InBi2O2SeSCl [#107] by r2SCAN+rVV10 => volume per atom 19.8 Å³/atom
SiSeF8 [#19] by r2SCAN+rVV10 => volume per atom 13.3 Å³/atom
WP2Se7 [#2] by r2SCAN+rVV10 => volume per atom 26.3 Å³/atom
Al6Rh4MnLi [#164] by r2SCAN => volume per atom 13.4 Å³/atom
VTe2 [#2] by r2SCAN+rVV10 => volume per atom 26.4 Å³/atom [experiment: VTe2 (C2/m): volume 24.47 Å³/atom (diffraction)]
SnInNb2 [#8] by r2SCAN => volume per atom 21.3 Å³/atom
CoSr2Se4 [#7] by r2SCAN => volume per atom 25.2 Å³/atom
Na2SnOsO6 [P-1] by r2SCAN => volume per atom 12.7 Å³/atom